Computed values

Crystal & Symmetry & System & Functional & ΔE$_{f}$ [eV per atom] & experiment \\
\hline
ZrP$_{2}$ (zirconium diphosphide) & Pnma & - & r2SCAN+rVV10 & -1.11 & - \\
Be(OH)$_{2}$ (beryllium dihydroxide) & P4$_{2}$/nmc & - & r2SCAN+rVV10 & -1.74 & Be(OH)2 (alpha): formation enthalpy = -215.7 kcal/mol (298 K) \\
LaAuSb & P63/mmc & - & r2SCAN+rVV10 & -1.11 & - \\
LiPdZrTe$_{4}$ & P3m1 & - & r2SCAN+rVV10 & -0.75 & - \\
defect chalcopyrite CdAl2S4 & I-4 & - & r2SCAN+rVV10 & -1.15 & - \\
CaZnOS (calcium zinc oxysulfide) & P6$_{3}$mc & - & r2SCAN+rVV10 & -2.12 & - \\
Be4WO7 & P63mc & - & PBEsol & -2.58 & - \\
Mg2Rh3Ge & P-3m1 & - & PBEsol & -0.62 & - \\
Li$_{3}$SrAlS$_{4}$ & I222 & - & PBE & -1.43 & - \\
GdFeBr & P-3m1 & - & r2SCAN+rVV10 & -0.94 & - \\
YOF (yttrium oxide fluoride) & P2$_{1}$/c & - & r2SCAN+D4 & -4.24 & YOF (R-3m): formation enthalpy = -1235 kJ/mol (powder, 298 K, oxide melt drop solution calorimetry) \\
LaPd2Si & Pnma & - & r²SCAN & -0.94 & - \\
Ni$_{5}$Al$_{4}$Si$_{6}$ & I$\bar{4}$ & spin polarisation off & r²SCAN & -0.52 & - \\
spinel MgSc2Se4 & Fd-3m & - & r²SCAN & -1.83 & - \\
CsInZr$_{2}$O$_{6}$ & P$\bar{1}$ & - & r²SCAN & -2.92 & - \\
NaCl-type potassium bromide & - & - & r²SCAN & -1.99 & formation enthalpy = -394 kJ/mol (298 K) \\
RbBO$_{2}$ (rubidium metaborate) & R$\bar{3}$c & - & r²SCAN & -2.44 & formation enthalpy = -232 kcal/mol (298 K) \\
YBiO$_{4}$ & I4$_{1}$/amd & - & r2SCAN+rVV10 & -2.06 & - \\
ScZrSb & I4/mmm & - & r2SCAN+rVV10 & -0.85 & - \\
Ba2FeSnO6 & I4/mmm & - & r2SCAN+U & -2.32 & - \\
Nb2Mo2O11 & C2/m & - & r2SCAN+rVV10 & -2.45 & - \\
La$_{2}$PCl$_{2}$ & R$\bar{3}$m & - & vdW-DF3-opt2 & -2.15 & - \\
KAlSi & P4/nmm & - & r²SCAN & -0.15 & - \\
PaPt$_{6}$B$_{2}$ & R$\bar{3}$m & - & r²SCAN & -0.64 & - \\